DFT results

compound; symmetry; case; theory; volume [Å³ per atom]; measured
UN; Fm-3m; no spin; DFT-PBE; 14; UN (Fm-3m): volume 14.56 Å³/atom (diffraction)
magnesium thioaluminate (MgAl2S4); C2221, no. 20; -; DFT-PBEsol; 22; MgAl2S4 (Pnma): volume 19.10 Å³/atom (diffraction)
Li2PtAs; F-43m; -; DFT (r2SCAN); 14; -
HfO(TeO3); P21/c, no. 14; -; r2SCAN+D4; 13; -
rhombohedral perovskite caesium germanium chloride; -; -; r2SCAN+rVV10; 31; -
potassium scandium double molybdate (KScMo2O8); P-3m1, no. 164; -; DFT (r2SCAN); 17; -
In(SO4)(OH); Cc, no. 9; -; DFT (r2SCAN); 12; -
barium lutetium selenide BaLu2Se4; Pnma, no. 62; -; r2SCAN+rVV10; 27; volume 27.54 Å³/atom (293 K, diffraction)